## monoclinic gallium sesquioxide(110) surface, 6.0 Å thick film
HSE06@PBE results
calculated electronic band gap: 3.89 eV
experiment: bulk Ga2O3 (C2/m): band gap = 4.9 eV (bulk)

## carbon (C) (No. 69)
rev-vdW-DF2 results
lattice parameter a: 2.469 angstrom
unit-cell edge length b: 4.273 angstrom
unit-cell edge length c: 6.656 angstrom
crystal density: 2.272 g cm⁻³
mean distance to the closest neighbouring atom: 1.425 angstrom
average interlayer distance d: 3.328 angstrom
experiment: a = 2.456, b = 4.254, c = 6.696 Å (diffraction, on the paper's own axes); C (phase not stated): density = 3.52 g/cm³ (single crystal, 298 K, listed as crystal)

## 2H-chromium diselenide, neutral B interstitial defect, biaxially strained by +1% in the (0001) plane, supercell of 24 atoms, selenium-rich
SevenNet-0 (machine-learned potential) results
remark: doubtful: it includes the strain energy of another functional's geometry
ΔE_f: 1.39 eV

## Al-Cu compound AlCu (No. 123)
PBE results
(ρλ)_c: 6.528 10⁻¹⁶ Ω m²

## CoCuAl2 (P4/mmm), (110) surface, 6.1 Å film
PET-OMat-S (machine-learned potential) results
surface energy: 1.55 J/m^2

## B4PN3 (P-43m)
TPSS results
remark: doubtful: it includes the strain energy of another functional's geometry
formation energy referenced to the F-43m phases of BN and BP: 481.4 meV per atom

## nickel(II) chromate (NiCrO4) (No. 12)
LDA results
D(E) averaged from about 0.2 eV below to about 0.2 eV above E_F: 0.551 states/eV per atom
spin polarisation near the Fermi level: 63.01 %
largest local spin magnetic moment μ_spin: 1.495 μ_B

## dimolybdenum nitride (Mo2N) (No. 166), (11-20) face, 7.3 Å thick film
LDA results
workfunction: 4.47 eV
experiment: Mo2N (phase not stated): work function = 5.33 eV